Simulation summary

* Y/Ta co-substituted Pca2₁ Hf$_{0.5}$Zr$_{0.5}$O$_{2}$ (Y on 12.5% of cation sites, Ta on 12.5% of cation sites), zero external stress, one Hf$_{12}$Zr$_{12}$Y$_{4}$Ta$_{4}$O$_{64}$ SQS supercell, one domain, index 1 for the long axis and 3 for the polar axis, pointing along P relative to fluorite: DFT (PBEsol) (remark: not checked against measurements) e33 -1.55 C m⁻², e31 -1.78 C m⁻², e32 -1.59 C m⁻², e15 -0.27 C m⁻², e24 0.75 C m⁻²
* θ-Al2O3 (C2/m), vacancy of O, in its lowest form at each charge: hybrid DFT (HSE06) (remark: its two charges lie on unlike sites or axes; not checked against measurements) thermodynamic transition level ε(+2/0) relative to the valence band maximum at a hydrostatic volumetric strain of -1.5% 3.278 eV, thermodynamic transition level ε(+2/0) relative to the valence band maximum at a hydrostatic volumetric strain of +1.5% 3.349 eV, defect level E(+2/0) − E$_{v}$, (001) biaxial strain of -2% 3.348 eV, defect level E(+2/0) − E$_{v}$, (001) biaxial strain of +2% 3.316 eV, Fermi level above E$_{V}$ at which the stable charge state changes between +2 and 0, at -1% strain under uniaxial stress along [100] 3.344 eV, Fermi level above E$_{V}$ at which the stable charge state changes between +2 and 0, at +1% strain under uniaxial stress along [100] 3.285 eV
* In-Ga-Zn oxide (amorphous, 2:1:3 metal atomic ratio), Zn atom (bonded to 4 O; 2.92 Å from the defect) at an O vacancy holding two H (charge +2; as one H on metal and a hydroxyl; the missing O was bonded to 1 In and 3 Zn; nearest metals Zn at 1.7 Å, Zn at 2.2 Å, Zn at 2.2 Å, In at 2.5 Å and Zn at 3.0 Å): HSE06 on r2SCAN geometries (remark: such values missed their lab check; a learned potential made the glass) ⁶⁷Zn quadrupolar coupling constant C_Q -18.4 MHz
* polar orthorhombic (Pca21) ZrO2 with La on 12.5% of the cation sites and compensating vacancies on 3.12% of the O sites, with the dopants filling adjacent cation planes in turn, normal to the polar phase's b axis, stress-free, Zr28La4O62 cell, uniform polarization reversal with the polar and spacer layers swapping roles: DFT (PBEsol) (remark: the same calculation in r2SCAN+rVV10 missed its lab check; real films switch at far lower fields) E$_{c}$ (intrinsic, max. path slope, forward) 6.8 MV/cm, homogeneous-switching coercive field from the path's steepest slope, backward 3.7 MV/cm
* planar-constrained hexagonal h-GaN with 8.33% of the cations replaced by Mg and 4.17% by Nb, fully relaxed Ga$_{42}$Mg$_{4}$Nb$_{2}$N$_{48}$ supercell, one special quasi-random structure: DFT (PBEsol) (remark: not checked against measurements) a-axis lattice parameter 3.340 Å, lattice constant c 4.679 Å
* sublimation Ga2(C6H14NO)2(Me)4(s) → Ga2(C6H14NO)2(Me)4(g) (C6H14NO has SMILES CNCC(C)(C)C[O-]), hypothetical P21/c molecular crystal with 2 formula units in the primitive cell, packing taken from the Al analog: PBE0-D4//rev-vdW-DF2 (remark: the same calculation in rev-vdW-DF2 missed its lab check on differences between like compounds) electronic sublimation energy (no vibrational corrections) 120.4 kJ mol⁻¹, heat of sublimation at 298 K (approximated as static energy − 2RT) 115.4 kJ mol⁻¹, DFT-D4 dispersion term in the electronic sublimation energy 126.5 kJ mol⁻¹
* Si$_{3}$Ge (P-4m2) doped with aluminum to 1.9×10²⁰ cm⁻³ (1.56% of the germanium sites), chemically ordered alloy, periodic neutral impurities, r2SCAN lattice of the undoped host, spin-orbit coupling neglected: TASK on r2SCAN geometries (remark: not checked against measurements) energy of the VBM above the Fermi level for the undoped host at the same hole concentration, assuming rigid bands 0.138 eV, Fermi-level density of states N(E$_{F}$) for the same number of holes in rigid host bands 2.3e+21 per eV per cm³
* ring-opening step cyclo[CCCCHCH]* → CCHCHCC* on the Al-terminated RuAl(100) surface: optB88-vdW//rev-vdW-DF2 (remark: not checked against measurements) reaction energy relative to isolated adsorbed species, without coadsorbate interactions 0.52 eV
* surface reaction TiF4(ads) + AlCl3(ads) → AlCl3F(ads) + TiF3(ads) on Al-terminated Al3Ti(110): optB88-vdW//rev-vdW-DF2 (remark: the same calculation in rev-vdW-DF2 missed its lab check) E$_{a}$ relative to separately adsorbed reactants 0.97 eV
* adatom of lithium on the L12 Al$_{3}$Li(110) surface terminated by both aluminum and lithium, surface reconstructed within the as-cleaved cell, lowest-energy structure found: PBEsol + transition-state theory with r2SCAN vibrations (remark: the same calculation in r2SCAN missed its lab check on pure metals' adatoms; this form of the face wouldn't be stable in equilibrium) log10 of the surface-defect hopping diffusivity in cm²/s at 300 °C, transverse to [001] -5.8
* trigonal CoBr$_{2}$ (#164): rev-vdW-DF2 (remark: open d shells are described poorly without a U; only collinear orders in a small cell were searched) M$_{tot}$ per f.u. 3 Bohr magnetons, maximum local magnetic moment 2.46 Bohr magnetons [experimental value: ordered moment 2.8 μB (for Co, neutron diffraction)]
* the reaction CH2CHC* → CHCHC* + H* on Al-terminated θ-CuAl2(001): optB88-vdW//rev-vdW-DF2 (remark: not checked against measurements) reaction energy relative to isolated adsorbed species, without coadsorbate interactions 0.47 eV